CHGNet 0.3.0 (machine-learned potential) gives neptunium (P4/nmm) a shear modulus (VRH average) of 28.69 GPa, an aggregate Young's modulus Y (VRH) of 82.91 GPa, a structural energy difference relative to the Pnma form of 32.90 meV per atom, a Poisson's ratio (Voigt–Reuss–Hill average) of 0.445, a polycrystalline longitudinal elastic wave velocity vl of 3.680 km/s and an isotropic aggregate VS of 1.161 km/s. Experiment gives Np (Pnma) a shear modulus of 82 GPa (polycrystal, 298 K, From ultrasonic shear speed), a Young's modulus of 200 GPa (polycrystal, 298 K, From ultrasonic longitudinal and shear speeds), a Poisson's ratio of 0.22 (polycrystal, 298 K, From ultrasonic longitudinal and shear speeds), a longitudinal speed of sound of 3.34 km/s (polycrystal, 298 K, Ultrasonic pulse overlap) and a transverse speed of sound of 2 km/s (polycrystal, 298 K, Ultrasonic pulse overlap).
DFT (PBEsol) predicts that ThMn12-type LaFe12 has a D(E) averaged from about 0.4 eV below to about 0.4 eV above EF of 1.292 states/eV per atom, a spin polarization P close to the Fermi level of 11.01 % and a maximum spin magnetic moment on a single atom of 2.347 μ_B.
MACE-MPA-0 (machine-learned potential) predicts that Cd2 S3 Se1 Sn2 (P4/mmm) (remark: without LO-TO splitting) has a highest phonon wavenumber at q = 0 (without LO–TO splitting) of 172 1/cm.
r²SCAN+rVV10 predicts that Al3 Co2 Cu1 (P4/mmm) has a calculated energy gap of 0.00 eV.
DFT (PBEsol) predicts that Pb1 S1 Sr1 Te1 (R3m) has an effective mass of electrons of 0.20 mₑ.
MN12-SX predicts that MgPd6Ga (P4/mmm) has a D(E) averaged from about 0.2 eV below to about 0.2 eV above EF of 0.602 states/eV per atom.
DFT (PBEsol) predicts that Ag1 C2 Li1 (P-6m2) has a hole effective mass mh* harmonically averaged over directions of 1.294 mₑ.
DFT (PBEsol) predicts that Al2 N1 Zr1 (Cmmm) has a formation enthalpy of -0.68 eV/atom.